Calculated properties

orthorhombic Ga5AlSb6 (space group Pmm2) / DFT-r2SCAN (remark: doubtful) / static dielectric constant: 15.6
triclinic Sc2InAuO6 (space group P-1) / DFT-PBEsol / static dielectric constant: 16.2
hexagonal magnesium nitride (space group P6_3/mmc) / DFT-r2SCAN / static dielectric constant: 13.0
Hf3SnO8 (space group I-42m), +1.2% biaxial strain in the (001) plane / DFT-PBEsol / static dielectric constant: 101.8; vs experiment: unstrained Hf3SnO8 (alloy, Pbcn): static permittivity = 13 (dielectric measurement)